Computed values

Calculations on the yttrium indium selenide YInSe3 (No. 160) with DFT-HSE06 yield a theoretical least direct gap of 1.48 eV.
With DFT-HSE06, we obtain for Si(NH2)2F2 (C2/m) a theoretical least direct gap of 7.51 eV.
Calculations on the lutetium molybdenum oxide LuMoO4 (No. 15) with DFT-HSE06 yield a theoretical least direct gap of 1.56 eV, a theoretical band gap with spin-orbit coupling of 1.49 eV, a density of 7.90 g/cm³ and an energy above competing phases of 21 meV/atom.
With DFT-HSE06, we obtain for the scandium tin telluride Sc2SnTe4 (No. 12) a theoretical least direct gap of 1.02 eV, a theoretical band gap with spin-orbit coupling of 0.28 eV, a density of 5.28 g/cm³ and an energy above competing phases of 30 meV/atom.
With DFT-HSE06, we obtain for In1 Sb3 Te6 (No. 11) a theoretical least direct gap of 0.66 eV.
Calculations on Li2Si2O5 (Pbcn) with DFT-HSE06 yield a theoretical least direct gap of 7.39 eV, a density of 2.49 g/cm³ and an energy above competing phases of 7 meV/atom. As measured, Li2Si2O5 (phase not stated) has a density of 2.454 g/cm³.
Calculations on ilmenite CdTiO3 with DFT-HSE06 yield a theoretical least direct gap of 4.75 eV, a density of 5.87 g/cm³ and an energy above competing phases of -20 meV/atom. Experiment gives it a density of 5.8 g/cm³ (ilmenite). Experiment gives CdTiO3 (R-3) a band gap of 4.03 eV (film, 174.85 nm, UV-Vis transmission).
Calculations on RbAlF4 (P-62m) with DFT-HSE06 yield a theoretical least direct gap of 9.60 eV.
With r2SCANh, we obtain for luzonite-type In0.25Ga0.75P a theoretical least direct gap of 2.14 eV, a theoretical band gap with spin-orbit coupling of 2.10 eV, a density of 4.34 g/cm³ and an energy above competing phases of 26 meV/atom.
With DFT-HSE06, we obtain for Ge2 O6 Sn1 (No. 15) a theoretical least direct gap of 4.36 eV, a density of 4.95 g/cm³ and an energy above competing phases of 48 meV/atom.
Calculations on Ca3In2Si3O12 garnet with r2SCANh yield a theoretical least direct gap of 5.52 eV, a density of 4.47 g/cm³ and an energy above competing phases of -22 meV/atom.
With DFT-HSE06, we obtain for ordered Mg0.25Zn0.75Te (No. 121) a theoretical least direct gap of 2.39 eV. As measured, Mg0.25Zn0.75Te (alloy, F-43m) has a band gap of 2.4 eV (UV-vis-NIR transmittance).